First-principles data

r2SCAN run on triclinic RhAg7K24F48 (P-1) (remark: the magnetic order is undecided) finished: largest local moment = 0.95 μB, J_s = 0.09 T, energy gain of the FM state over the most stable alternative spin configuration = 0.0 meV per magnetic atom
r2SCAN run on tetragonal BeZnGe2N4 (I-4), (110)-oriented surface (remark: from the mean of two faces 0.6 eV apart) finished: depth of the conduction band minimum below the vacuum level in semilocal DFT = 3.37 eV, VBM depth below vacuum (semi-local functional) = 6.32 eV
r2SCAN run on tetragonal Sn2GaLa5 (I4/mcm) finished: computed electronic band gap = 0.00 eV
r2SCAN run on orthorhombic ZrCa2O4 (Pbca) finished: V/N = 13.9 Å^3/atom
r2SCAN+rVV10 run on pyrochlore Ni2Hg2OF6 finished: V/N = 12.4 Å^3/atom; vs measured: volume 12.51 Å³/atom (diffraction)
r2SCAN run on orthorhombic CaGaO4B (Ccc2) finished: G-modulus = 27 GPa, elastic modulus = 74 GPa
r2SCAN+rVV10 run on trigonal NbHf2C3 (P-3m1) finished: V/N = 12.0 Å^3/atom
r2SCAN run on orthorhombic MnNiGe (Pnma) (remark: the magnetic order is undecided) finished: magnetization M = 1.11 μ_B/atom
r2SCAN+rVV10 run on rhombohedral Sc8CN3 (R-3m) finished: elongation of the crystal's equilibrium form = 1, flatness of the Wulff construction = 1.145, mean surface energy of the equilibrium morphology = 1.52 J m⁻², energy of formation of a 5 nm nanocrystal = -1.044 eV per atom
r2SCAN+rVV10 run on tetragonal GaInCuAgTe4 (I-4) finished: computed E_g^dir = 0.58 eV
derived from HSE06, and from the study of doping limits (r2SCAN+rVV10, against HSE06's band edges) run on tetragonal ordered MgSe0.5S0.5 (P-4m2) finished: width of the Fermi-level window between the doping limits = 4.22 eV
HSE06 run on aluminate sodalite Al6Sr4O12S finished: computed electronic band gap = 4.45 eV
r2SCAN+rVV10 run on tetragonal Ga2V4N (I41/amd) finished: magnetization M = 0.34 μ_B/atom
HSE06 run on rhombohedral ordered Ga0.5Al1.5O3 (R-3) finished: computed E_g^dir = 6.94 eV, computed band gap including spin-orbit coupling = 6.89 eV; vs measured: Ga0.5Al1.5O3 (alloy, R-3c): band gap 7.88 eV (film, XPS energy-loss onset)
r2SCAN run on orthorhombic Pb2In2Sc5 (Cmce) finished: D_calc = 6.53 g/cc, energy relative to competing phases = 48 meV/atom, E_coh = 3.92 eV per atom, DOS at the Fermi level = 0.49 per eV per atom
r2SCAN run on monoclinic Sn3SiO5 (P21) finished: V/N = 15.9 Å^3/atom
r2SCAN run on orthorhombic GaBaF5 (P212121) finished: magnetization M = 0.00 μ_B/atom
HSE06 run on rhombohedral TaInMg2O6 (R3) finished: ΔH_f = -2.59 eV per atom
r2SCAN run on RbCuO (I4/mmm) finished: ΔH_f = -1.06 eV per atom
the study of doping limits (r2SCAN, against HSE06's band edges) run on orthorhombic Ti2PbBaO6 (Amm2) finished: n-type doping limit below the CBM = 0.53 eV, p-type Fermi level limit above E_v = 0.53 eV
B3LYP run on Pb7AlTi8O24 (Cm) finished: largest local moment = 0.59 μB, J_s = 0.00 T
a learned potential, on slabs that it relaxed and DFT didn't run on orthorhombic ZnBa2S3 (Pnma) finished: mean surface energy γ of the equilibrium morphology (slabs relaxed by ML force field, not by DFT) = 0.61 J m⁻², area fraction of the dominant facet family in the Wulff shape (MLIP-relaxed slabs, no DFT relaxation) = 44 %, Wulff shape flatness (MLIP-relaxed slabs, no DFT relaxation) = 1.02, equilibrium crystal shape (ECS) elongation from MLFF-relaxed slabs without DFT relaxation = 1.33, Wulff particle sphericity Ψ (surface slabs relaxed by a machine-learning force field, not DFT) = 0.90
r2SCAN+rVV10 run on Y3InN (Pm-3m), (110) surface finished: electron work function = 2.81 eV
r2SCAN run on rhombohedral Sn2Pd5Mn3 (R-3m) finished: ΔH_f = -0.52 eV per atom
HSEsol run on MgSc2Te4 (Fd-3m) finished: computed E_g^dir = 1.05 eV, D_calc = 4.82 g/cc, energy relative to competing phases = 5 meV/atom
r2SCAN+rVV10 run on Y4ZrN5 (I4/m), (001) surface finished: surface energy γ = 1.40 J m⁻²
r2SCAN run on Y5HfN4 (C2/m) finished: G-modulus = 77 GPa, elastic modulus = 189 GPa
r2SCAN run on cubic PtNi4Np (F-43m), (331)-oriented surface finished: surface energy γ = 1.89 J m⁻²
r2SCAN run on rhombohedral Al2MgAs2 (R-3m) finished: incompressibility = 68 GPa
r2SCAN+rVV10 run on monoclinic InSbSe (Pm) finished: D_calc = 5.22 g/cc, energy relative to competing phases = 28 meV/atom, E_coh = 3.11 eV per atom
r2SCAN+rVV10 run on monoclinic HgCu2SiSe2S2 (C2) finished: flatness of the Wulff construction = 1.22, fractional area of the dominant set of symmetry-equivalent faces on the Wulff polyhedron = 29 %, mean surface energy of the equilibrium morphology = 0.56 J m⁻²
r2SCAN+rVV10 run on monoclinic SnHgCu2Te3S (Cm) finished: ΔH_f = -0.20 eV per atom